* CuKSe [Cmcm, no. 63]: hybrid DFT (HSE06) volume 36.1 Å³ per atom; vs lab value: CuKSe (P63/mmc): volume 24.06 Å³/atom (diffraction)
* Al$_2$Mg$_2$Se$_5$ [P-3m1, no. 164]: rVV10 volume 24.1 Å³ per atom
* kesterite-type SnZnCu$_2$S$_4$, +1.2% equibiaxial strain in (001): PET-OMAD-S (machine-learned potential) volume 19.5 Å³ per atom; vs lab value: unstrained SnZnCu2S4 (I-4): volume 20.02 Å³/atom (293 K, diffraction)
* PbCaCl$_4$ [P4/mmm, no. 123]: rSCAN volume 26.5 Å³ per atom
* hexagonal MgB$_2$, +1.5% strain applied along the [11-20] axis: mBEEF volume 9.5 Å³ per atom; vs lab value: unstrained MgB2 (P6/mmm): volume 9.68 Å³/atom (diffraction)
* FePt$_2$Ni [P4/mmm, no. 123]: hybrid DFT (HSE06) volume 13.8 Å³ per atom
* MgCd$_2$SeTe$_2$ [Imm2, no. 44]: PET-OMAD-S (machine-learned potential) volume 31.6 Å³ per atom
* Cr$_4$Ti$_4$C$_3$N [I4mm, no. 107]: DFT (r2SCAN) volume 10.7 Å³ per atom
* TaAgInSn [Pmmm]: DFT (r2SCAN) volume 19.7 Å³ per atom
* Hf2PtSe4Te2 [Cm]: r2SCAN+D3(BJ) volume 25.8 Å³ per atom
* ScYGe$_2$ [Amm2, no. 38]: AM05 volume 20.5 Å³ per atom
* ζ-Ti$_4$N$_3$: SOGGA volume 10.4 Å³ per atom